{"formula": "Li5NCl2", "sg": "R-3m, #166", "xc": "HSEsol", "calculated direct gap E_g,dir [eV]": 3.142}
{"formula": "α-quartz SiO2", "sg": "P3221", "case": "at 3 GPa", "observed": "SiO2 (P42/mnm) at ambient pressure: optical gap 8.75 eV (single crystal, 290 K, optical absorption threshold)", "xc": "GLLB-SC", "calculated direct gap E_g,dir [eV]": 10.30}
{"formula": "SnO2", "sg": "P3121, #152", "observed": "SnO2 (P42/mnm): band gap 3.7 eV (n-type)", "xc": "PBE0@PBE", "calculated direct gap E_g,dir [eV]": 4.134}
{"formula": "cubic AgTaO3", "xc": "GW (G0W0 from LDA)", "calculated direct gap E_g,dir [eV]": 3.897}
{"formula": "scheelite-type ZrSiO4", "case": "-2% (100) biaxial strain", "xc": "PBE0@PBE", "calculated direct gap E_g,dir [eV]": 7.208}
{"formula": "ordered Sc0.8In0.2N", "sg": "Immm, #71", "case": "-0.8% (010) biaxial strain", "xc": "GGA-PBE", "calculated direct gap E_g,dir [eV]": 0.860}
{"formula": "ordered W0.5Mo0.5O3", "sg": "Pm, #6", "case": "+1.5% (001) biaxial strain", "xc": "PBE0@PBE", "calculated direct gap E_g,dir [eV]": 4.885}
{"formula": "BaMg2Bi2", "sg": "P-3m1, #164", "case": "biaxially strained by +3% in the (0001) plane, cell otherwise fixed", "xc": "PBE0", "calculated direct gap E_g,dir [eV]": 1.376}